K4Ta3NbO12 (R-3m), Sr substituting for K (site 1 of 2), 1 in 8; HSE06; theoretical widest gap near the Fermi level 3.460 eV; theoretical gap between filled and empty levels 0.000 eV
SiS2 (C2); DD-r2SCANH; theoretical widest gap near the Fermi level 4.108 eV; theoretical gap between filled and empty levels 4.108 eV
tetragonal KNaWO2F4 (#129), N atom occupying an O lattice site (site 1 of 2), 25% N; DD-RSH-CAM (remark: doubtful: the k-mesh, or the interpolation on it, may be too coarse); theoretical widest gap near the Fermi level 5.373 eV; theoretical gap between filled and empty levels 5.373 eV
B-Nb2O5, Re atom occupying a Nb lattice site, 1 in 8; r2SCAN; theoretical widest gap near the Fermi level 1.681 eV; theoretical gap between filled and empty levels 0.503 eV; vs experiment: undoped Nb2O5 (amorphous): band gap 3.4 eV
hexagonal Bi2Si3O9 (#176), Re atom occupying a Si lattice site, 1 in 6; PBEsol; theoretical widest gap near the Fermi level 2.464 eV; theoretical gap between filled and empty levels 0.161 eV
trigonal Ba5Nb4O15 (#164), In atom occupying a Nb lattice site (3-fold site), 1 in 4; LDA; theoretical widest gap near the Fermi level 1.943 eV; theoretical gap between filled and empty levels 0.000 eV; vs experiment: undoped Ba5Nb4O15 (P-3m1): band gap 3.78 eV (powder, diffuse reflectance)
IrN2 (P21/c), Cr substituting for Ir, 1 in 16; HSE06 (remark: doubtful: the moment doesn't fit the electron count, so bands are partly filled on this k-mesh); theoretical widest gap near the Fermi level 0.639 eV; theoretical gap between filled and empty levels 0.000 eV; net spin moment of the cell 2.5 μB; largest spin moment on one atom 2.722 μB
monoclinic Ga3Al2N4P (#8), Mg atom occupying an Al lattice site (site 1 of 2), 1 in 6; RS-DDH (remark: doubtful); theoretical widest gap near the Fermi level 0.753 eV; net spin moment of the cell 0.000 μB; largest spin moment on one atom 0.000 μB
tetragonal BeZnS2 (#122), neutral Be vacancy, 32-atom cell; TASK (remark: doubtful: the moment doesn't fit the electron count, so bands are partly filled on this k-mesh); theoretical widest gap near the Fermi level 4.226 eV; theoretical gap between filled and empty levels 0.000 eV
alpha-GeSe; evGW0@r2SCAN; theoretical widest gap near the Fermi level 1.273 eV; theoretical gap between filled and empty levels 1.273 eV; vs experiment: band gap 1.16 eV (orthorhombic)
monoclinic ordered Mg0.2Cd0.8S0.4Se0.6 (#8), Zn atom occupying a Cd lattice site (site 2 of 4), 1 in 12; HSE06; theoretical widest gap near the Fermi level 1.800 eV; theoretical gap between filled and empty levels 1.800 eV
monoclinic KLaSiSe4 (#4), neutral Se vacancy (site 2 of 4), 28-atom cell; HSE06; theoretical widest gap near the Fermi level 2.498 eV; theoretical gap between filled and empty levels 2.498 eV
wurtz-stannite Ag2CdGeS4, Cl atom occupying a S lattice site (site 1 of 3), 1 in 16; LDA; theoretical widest gap near the Fermi level 0.421 eV; theoretical gap between filled and empty levels 0.000 eV; vs experiment: undoped Ag2CdGeS4 (orthorhombic): band gap 2.32 eV
tetragonal ordered In0.25Ga0.25Al0.5N (#121), neutral Ga vacancy, 32-atom cell; DD-RSH-CAM (remark: doubtful); theoretical widest gap near the Fermi level 1.170 eV
Rb5AgSb2 (R-3m), neutral Ag vacancy, 32-atom cell; HSE06 (remark: doubtful); theoretical widest gap near the Fermi level 0.626 eV; theoretical gap between filled and empty levels 0.626 eV
rhombohedral CdAl2SnO6 (#146), In atom occupying a Cd lattice site, 1 in 7; LDA; theoretical widest gap near the Fermi level 2.026 eV; theoretical gap between filled and empty levels 0.000 eV